formula	symmetry	theory	result	experiment
ZrAg5	F-43m	PBEsol	calculated band gap 0.00 eV	-
HfSnN2F2	P-4m2	revPBE	calculated smallest direct gap 1.627 eV	-
MgZn3O4	Amm2	LDA	calculated band gap 1.15 eV	Mg0.25Zn0.75O (alloy, wurtzite, P63mc): band gap 3.8 eV (film, 300 K, optical absorption)
IrNi3Ge2Si2	Pm	PET-OMat-S (machine-learned potential)	shear modulus (Hill average) 63.44 GPa; Young's modulus (Hill average) 167.9 GPa; Poisson's ratio (Hill average) 0.323; longitudinal speed of sound in a polycrystal 5.275 km/s; transverse speed of sound in a polycrystal 2.697 km/s; elastic Debye temperature 377.3 K	-